crystal, symmetry, method, volume [Å³/atom], lab value
InNp2F8, "C2/m, No. 12", r2SCAN+U, 15.9, -
K2InP2S7, "C2/m, No. 12", r2SCAN+rVV10, 25.3, "volume 25.31 Å³/atom (100 K, diffraction)"
C11H12O3, "P21, No. 4", r2SCAN+rVV10, 8.5, -
K2USi6O15, "C2/c, No. 15", r2SCAN+U, 14.2, -
Ti8InBi2, "C2/m, No. 12", r2SCAN, 19.1, -
SrZn6Ga2, "P4/mmm, No. 123", r2SCAN, 17.4, -
BaAgTeF, "P4/nmm, No. 129", r2SCAN+rVV10, 24.5, -
La10Sb3Te3, "P-62m, No. 189", r2SCAN+rVV10, 32.3, -
Ti3InN, "Cmmm, No. 65", r2SCAN, 15.3, -
Li2CrVO4, C2/m, r2SCAN+U, 8.8, -
In2PuO6, P42/mnm, r2SCAN, 13.4, -
Rb2Y2NpO6, "C2/m, No. 12", r2SCAN+U, 19.0, -